* Al1 Ga4 In1 Sb6 [#156]: r2SCAN+D3(BJ)+SOC formation energy -0.2 eV/atom
* Heusler Co2MnGa [Fm-3m]: SevenNet-l3i5 (machine-learned potential) (remark: without LO-TO splitting) highest zone-center phonon 240 cm-1 [experiment: Co2MnGa (Fm-3m): highest zone-centre phonon 260 cm⁻¹ (film, room-temperature infrared reflectance and transmittance)]
* Cu1 Pd1 Ti2 [#123]: MGGAC density of states within about 0.2 eV of the Fermi level 1.291 states/eV per atom, mean Fermi velocity 2.508 10⁵ m/s
* Ag1 Cl4 Cu3 [#121], -1.6% biaxial strain parallel to (001): HSEsol calculated smallest direct gap 2.089 eV, energy relative to the unstrained cell 0.864 meV/atom, mean in-plane stress, positive in tension -0.419 GPa
* Mn2 Ni1 Si1 [#123]: GGA-PBEsol lowest optical phonon at the zone centre (negative if imaginary) 169.6 cm⁻¹
* As1 Au1 Ca1 [#187], +4.5% axial strain in the [1-100] direction: optPBE-vdW density of states within about 0.2 eV of the Fermi level 0.248 states/eV per atom, mean Fermi velocity 4.005 10⁵ m/s, energy relative to the unstrained cell 8.599 meV/atom, uniaxial stress, positive in tension 2.492 GPa
* hexagonal perovskite barium nickelate, under uniaxial strain of -3% in the [0001] direction, other dimensions fixed: HISS+SOC lowest optical phonon at the zone centre (negative if imaginary) 58.46 cm⁻¹
* Cd2 Mg1 O7 Zn4 [#8], +1% biaxial strain parallel to (001): HSE06 calculated smallest direct gap 2.470 eV, energy relative to the unstrained cell 1.532 meV/atom, mean in-plane stress, positive in tension 2.260 GPa